First-principles data

DFT (r2SCAN) run on BaSrCd2Bi2H2 (P21/m), 2 + 2 superlattice finished: optical absorption threshold at 10 per micron = 1.690 eV, power reflection coefficient at 589 nm = 44.20 %, optical constant n at 589 nm = 4.630, optical constant n at 193 nm = 0.848, extinction coefficient k at 193 nm = 1.702
DFT (r2SCAN) run on ordered Ba0.5Sr0.5AuAs (P-3m1), superlattice with 1/1 periodicity finished: power reflection coefficient at 589 nm = 42.34 %, optical constant n at 589 nm = 4.019, extinction coefficient k at 589 nm = 1.641, optical constant n at 193 nm = 1.595, extinction coefficient k at 193 nm = 1.486
DFT (r2SCAN) run on Fe3Cd (Pm-3n) finished: E_f = 0.34 eV/atom
MACE-MPA-0 (machine-learned potential) run on LiAgP2 (Cc) (remark: doubtful) finished: E_f = -0.21 eV/atom
PET-OMAD-S (machine-learned potential) run on Pb3SnSe2S2 (Pmm2), 1 + 1 superlattice (remark: doubtful) finished: E_f = -0.50 eV/atom
BEEF-vdW run on TaPt2Ni (I4/mmm) finished: E_f = -0.62 eV/atom
PET-OMat-S (machine-learned potential) run on Sr3Ca3SeTeS4 (P1), superlattice with 1/1 periodicity finished: Debye temperature derived from elastic moduli = 318.4 K
MACE-MPA-0 (machine-learned potential) run on La2FeRuGe2 (P21/m), superlattice with 2/2 periodicity finished: Voigt–Reuss–Hill shear modulus = 33.29 GPa, E_VRH = 81.63 GPa, Poisson's ratio from the Hill-averaged bulk and shear moduli = 0.226, polycrystalline longitudinal sound velocity = 3.568 km s⁻¹, v_t (polycrystal) = 2.123 km s⁻¹, Debye temperature derived from elastic moduli = 250.8 K
MS-B86bl run on fluorite-type PtAl2 (Fm-3m) finished: density of states N(E) averaged over approximately E_F ± 0.4 eV = 0.389 states/eV per atom
PBE0 run on Ga2Te3 (I41md) finished: calculated energy band gap = 2.38 eV; vs measured: Ga2Te3 (defect zincblende, F-43m): band gap 1.35 eV
rev-vdW-DF2 run on α-tin(II) sulfide finished: E_f = -0.60 eV/atom; vs measured: formation enthalpy -100 kJ/mol (298 K)
DFT (r2SCAN) run on Sc3Sb2Te (P-3m1) finished: lattice parameter a = 4.164 Å, lattice constant c = 10.20 Å, volumetric mass density = 5.486 g/cc, nearest-neighbor distance averaged over all atoms = 2.916 Å, average distance between Sb and its 6 nearest neighbours = 2.912 Å
MGGAC run on Si2Ge2N4SO (Cm), 2 + 2 superlattice finished: electron effective mass m* = 0.41 m0
MGGAC run on Zr2WGe2 (P4/mbm) finished: density of states N(E) averaged over approximately E_F ± 0.4 eV = 0.320 states/eV per atom
hybrid DFT (HSE06) run on Sr4SbBiO (I4mm) finished: calculated energy band gap = 1.57 eV
DFT (r2SCAN) run on Zr4Ta2BiSb (P4/mmm), superlattice with 1/1 periodicity finished: density of states N(E) averaged over approximately E_F ± 0.4 eV = 0.623 states/eV per atom
hybrid DFT (HSE06) run on WAl5 (P6322) finished: calculated energy band gap = 0.00 eV
PET-OMat-S (machine-learned potential) run on TaNbGa (I4mm) finished: E_f = -0.17 eV/atom
HSE06+D3(BJ) run on TaPtSe4 (P-3m1), superlattice with 1/1 periodicity finished: density of states N(E) averaged over approximately E_F ± 0.4 eV = 0.245 states/eV per atom
DFT (r2SCAN) run on Pd4AgAuSn2 (P4/mmm), superlattice with 1/1 periodicity finished: density of states N(E) averaged over approximately E_F ± 0.4 eV = 0.367 states/eV per atom
MS0 run on yuanjiangite (AuSn) finished: atomic volume = 22.1 Å^3/atom; vs measured: volume 22.35 Å³/atom (diffraction)
DFT (PBEsol) run on ordered Cd0.5Hg0.5Se (P4/mmm), superlattice with 3/3 periodicity finished: calculated energy band gap = 0.00 eV
DFT (PBEsol) run on ordered Ta2Mo0.5W0.5Fe (P4/mmm), superlattice with 1/1 periodicity finished: E_f = -0.14 eV/atom
MACE-MPA-0 (machine-learned potential) run on TiPdNiAl (F-43m) finished: E_f = -0.65 eV/atom
hybrid DFT (HSE06) run on LiIr2Si (Fm-3m) finished: density of states N(E) averaged over approximately E_F ± 0.4 eV = 0.178 states/eV per atom, Voigt–Reuss–Hill shear modulus = 150.3 GPa, E_VRH = 378.7 GPa, elastic stiffness coefficient c11 = 515.9 GPa, elastic stiffness coefficient c12 = 135.7 GPa, elastic stiffness coefficient c44 = 128.4 GPa
DFT (PBEsol) run on MnPtNi6 (P4/mmm), superlattice with 2/2 periodicity finished: volumetric mass density = 11.12 g/cc, nearest-neighbor distance averaged over all atoms = 2.491 Å, lattice parameter a = 3.555 Å, lattice constant c = 14.23 Å, average distance between Pt and its 12 nearest neighbours = 2.539 Å, average distance between Mn and its 12 nearest neighbours = 2.491 Å
hybrid DFT (HSE06) run on Ba3PtAu8 (R-3m) finished: density of states N(E) averaged over approximately E_F ± 0.4 eV = 0.382 states/eV per atom
DFT (PBEsol) run on BaCo3Pb2 (P6/mmm) finished: bulk elastic modulus = 90 GPa
DFT (r2SCAN) run on α-uranium disilicide finished: elastic stiffness coefficient c33 = 237.4 GPa, elastic stiffness coefficient c44 = 82.88 GPa, Poisson's ratio from the Hill-averaged bulk and shear moduli = 0.277, polycrystalline longitudinal sound velocity = 5.171 km s⁻¹, v_t (polycrystal) = 2.873 km s⁻¹, Debye temperature derived from elastic moduli = 366.7 K
hybrid DFT (HSE06) run on BaFeCoP2 (I-4m2) finished: calculated energy band gap = 0.00 eV
MS-PBEl run on SrCaMo2O8 (I-4), 1 + 1 superlattice finished: calculated energy band gap = 3.82 eV
r2SCAN+D3(BJ) run on cadmium(II) bromide, atomically thin sheet, two monolayers in the same orientation, bromine above bromine finished: E_vac − E_CBM = 3.81 eV